Calculated properties

Task: estimate the r²SCANh result for Be2C (P63mc).
Answer: mean atomic volume 7.0 Å^3/atom
Experiment gives Be2C (Fm-3m) a volume of 6.77 Å³/atom (diffraction).

Q: What does r2SCAN give for MnAu2Sn3 (P3m1)?
A: The mean atomic volume is 24.1 Å^3/atom.

Q: What does r²SCAN+U give for MnFe₃In₄O₁₂ (P6₃/mmc)?
A: The mean atomic volume is 11.8 Å^3/atom.

Task: estimate the r²SCAN+U result for Ni₃Fe₂TeO₉ (P3c1).
Answer: mean atomic volume 10.4 Å^3/atom

Q: What does r2SCAN give for CuMgOF₂ (P2/m)?
A: The mean atomic volume is 10.6 Å^3/atom.

Task: estimate the r²SCAN+U result for ScTi₃O₆ (P2₁/m).
Answer: mean atomic volume 10.6 Å^3/atom

Task: estimate the r2SCAN result for Re₂CN₃ (P2₁).
Answer: mean atomic volume 9.2 Å^3/atom

Task: estimate the r²SCAN+rVV10 result for PdScTe₃ (P6̄m2) (spin polarisation off).
Answer: mean atomic volume 26.9 Å^3/atom